Simulation summary

When Cs2PbSnCl6 (P4/mmm) is calculated with HSE06@PBE, the calculated minimum direct band gap is 1.992 eV. We ran GFN1-xTB (tight binding) on the W-Mo compound W$_{7}$Mo (#12) (-0.8% [010] uniaxial strain) and found that its E$_{strain}$ is 1.333 meV/atom and its applied uniaxial stress (σ > 0 for tension) is -2.849 GPa. We ran DFT-PBEsol on Hg$_{2}$Nb$_{2}$O$_{7}$ pyrochlore (biaxially strained by +1% in the (001) plane) and found that its mass per unit volume is 8.045 g/cc, its average nearest-neighbour interatomic distance is 2.054 Å, its minimum distance from Nb to its nearest neighbors is 1.968 Å, its longest Nb–neighbour distance in the first coordination sphere is 1.985 Å and its relative change in the (001) interplanar spacing is -0.954 %. We ran DFT-PBEsol on In$_{2}$BAsBi$_{2}$ (#156) (external pressure of 2 GPa) and found that its unit cell dimension a is 4.185 Å, its c-axis lattice parameter is 10.85 Å, its mass per unit volume is 7.398 g/cc, its average nearest-neighbour interatomic distance is 2.472 Å and its average B-site bond length (4 nearest neighbors) is 2.399 Å. When KMgNiO6I (P312) (+2.4% biaxial strain in the (0001) plane) is calculated with DFT-PBEsol, the CBM effective mass is 0.73 mₑ. When Sn3S5Se (P3m1) is calculated with PBE+D3(BJ), the unit cell dimension a is 3.698 Å, the c-axis lattice parameter is 17.52 Å, the mass per unit volume is 4.765 g/cc and the average nearest-neighbour interatomic distance is 2.603 Å. When HfTaO$_{4}$ (hafnium tantalum oxide) (#14) is calculated with DFT (LDA), the formation energy from the elements is -3.47 eV per atom. We ran PET-MAD-S 1.6 (machine-learned potential) on Al$_{4}$AsP$_{3}$ (#215) (remark: without LO-TO splitting) and found that its highest Γ-point phonon frequency is 421 1/cm. When Lu$_{2}$TaNbO$_{8}$ (lutetium tantalum niobium oxide) (#3) is calculated with WC (remark: doubtful: it includes the strain energy of another functional's geometry), the formation energy from the elements is -3.41 eV per atom. When ZnHgSSe (#25) (biaxially strained by -1.5% in the (001) plane) is calculated with Stillinger-Weber (force field), the average volume per atom is 23.6 Å3/atom. When RbBr (F-43m) is calculated with DFT-PBEsol, the calculated E$_{g}$ is 4.16 eV. Experiment gives RbBr (rocksalt, Fm-3m) a band gap of 7.4 eV. When CsPbBrCl2 (P4/mmm) (-1% biaxial strain in the (100) plane) is calculated with GLLB-SC, the CBM effective mass is 0.25 mₑ. When Ta$_{2}$VNb$_{3}$C$_{6}$ (tantalum vanadium niobium carbide) (#12) (biaxially strained by +0.75% in the (100) plane) is calculated with DFT (r2SCAN), the average volume per atom is 11.0 Å3/atom. We ran DFT (r2SCAN) on B2 LaHg (biaxially strained by +1.5% in the (001) plane) and found that its mass per unit volume is 9.422 g/cc, its average nearest-neighbour interatomic distance is 3.388 Å, its minimum distance from La to its nearest neighbors is 3.388 Å, its longest La–neighbour distance in the first coordination sphere is 3.388 Å and its relative change in the (001) interplanar spacing is -2.189 %. When cinnabar (HgS) (P3221) is calculated with PET-OMat-S (machine-learned potential), the K$_{0}$ is 8 GPa. Experimentally, HgS (P3221) has a bulk modulus of 19.4 GPa (powder, high-pressure X-ray diffraction to 20 GPa). When Pb$_{2}$HfTiO$_{6}$ (lead hafnium titanium oxide) (#160) is calculated with BLYP, the CBM effective mass is 1.80 mₑ. We ran DFT (r2SCAN) on monoclinic Ag$_{2}$CO$_{3}$ (-0.8% [010] uniaxial strain) (remark: doubtful) and found that its directional harmonic mean hole mass ⟨1/m$_{h}$*⟩⁻¹ is 1.147 mₑ. We ran SevenNet-0 (machine-learned potential) on BaZrO$_{3}$ (barium zirconium oxide) (#140) (uniaxial [001] strain of -1.5%, laterally clamped) and found that its E$_{strain}$ is 3.250 meV/atom and its applied uniaxial stress (σ > 0 for tension) is -4.648 GPa. When ScGe$_{2}$SbSe$_{5}$ (#156) (-1.5% [1$\bar{1}$00] uniaxial strain) is calculated with rev-vdW-DF2, the E$_{strain}$ is 1.365 meV/atom and the applied uniaxial stress (σ > 0 for tension) is -1.173 GPa. When AlV (P-6m2) (+1.5% biaxial strain in the (0001) plane, other dimensions held) is calculated with DFT-PBE, the average DOS within approximately ±0.2 eV of the Fermi level is 0.717 states/eV per atom, the E$_{strain}$ is 6.955 meV/atom and the mean in-plane stress σ$_{∥}$ (positive = tensile) is 4.902 GPa. When K$_{4}$CdP$_{2}$ (potassium cadmium phosphide) (#166) is calculated with SevenNet-l3i5 (machine-learned potential), the wavenumber of the lowest-lying optical phonon at the Brillouin zone centre (negative if imaginary) is 55.44 1/cm. When Sr2Mn3O5 (C2/m) is calculated with PBE+U, the maximum site-projected spin moment is 4.510 Bohr magnetons. When Cu$_{2}$NiO$_{3}$ (copper nickel oxide) (#131) (+1.2% [110] uniaxial strain) is calculated with DFT (LDA), the average DOS within approximately ±0.4 eV of the Fermi level is 0.601 states/eV per atom, the E$_{strain}$ is 0.123 meV/atom and the applied uniaxial stress (σ > 0 for tension) is 0.347 GPa. When CeLaCo2Si2 (P4mm) (+0.5% biaxial strain in the (001) plane) is calculated with DFT-PBE, the maximum site-projected spin moment is 0.477 Bohr magnetons. When the Ta-Nb-Ru-Co compound TaNbRu$_{5}$Co (#71) (-3% [100] uniaxial strain) is calculated with DFT-PBE, the longest Ta–neighbour distance in the first coordination sphere is 2.735 Å and the average transverse strain is 0.921 %. When InAlN$_{2}$ (indium aluminum nitride) (#156) (biaxially strained by +0.75% in the (0001) plane) is calculated with GW (G₀W₀@PBE), the calculated minimum direct band gap is 2.057 eV. Experimentally, Al0.5In0.5N (alloy, wurtzite, P63mc) has an optical gap of 2.56 eV (film, sputtered on sapphire, degenerate n-type 10^20-10^21 cm-3, Burstein-Moss shifted). We ran SevenNet-0 (machine-learned potential) on NiHI (#194) (remark: doubtful: it relaxed to a cell whose proportions differ from the given one's by over 8%; without LO-TO splitting) and found that its highest Γ-point phonon frequency is 2420 1/cm. We ran GFN1-xTB (tight binding) on In$_{3}$AlGa$_{2}$P$_{6}$ (indium aluminum gallium phosphide) (#157) and found that its Hill-averaged shear modulus G$_{H}$ is 31.65 GPa, its Young's modulus (Voigt–Reuss–Hill average) is 82.62 GPa, its C11 is 114.2 GPa, its C12 is 49.99 GPa, its C13 is 41.06 GPa and its C33 is 145.2 GPa. We ran PET-OMat-S (machine-learned potential) on Nb3CrC2N2 (Cm) (remark: without LO-TO splitting) and found that its highest Γ-point phonon frequency is 670 1/cm. When BaPtSi$_{3}$ (barium platinum silicide) (#107) (-1.5% [001] uniaxial strain) is calculated with PET-MAD-S 1.6 (machine-learned potential), the wavenumber of the lowest-lying optical phonon at the Brillouin zone centre (negative if imaginary) is 116.2 1/cm. When Ga$_{4}$TeSe$_{3}$ (#156) is calculated with rev-vdW-DF2, the formation energy from the elements is -0.48 eV per atom. When Ga$_{3}$Al$_{3}$P$_{4}$As$_{2}$ (#25) is calculated with DFT (LDA), the average volume per atom is 20.7 Å3/atom.